DFT results

According to DFT-HSE06, ZrMn<sub>2</sub>O<sub>6</sub> (zirconium manganese oxide) (P-31m, no. 162) (at 7.5 GPa) (remark: not the ground state) has a calculated band gap of 3.67 eV. At the HSEsol level, La6MoO12 (R-3) (+1.5% biaxial strain in the (10-10) plane, other dimensions held) shows a calculated band gap of 3.75 eV. At the DFT-HSE06 level, PbV<sub>2</sub>O<sub>6</sub> (lead vanadium oxide) (C222, no. 21) shows a calculated band gap of 3.69 eV. As measured, PbV2O6 (Pnma) has a band gap of 2.6 eV. According to DFT-HSE06, MgCuNi2C (P4/mmm) has a calculated band gap of 0.00 eV.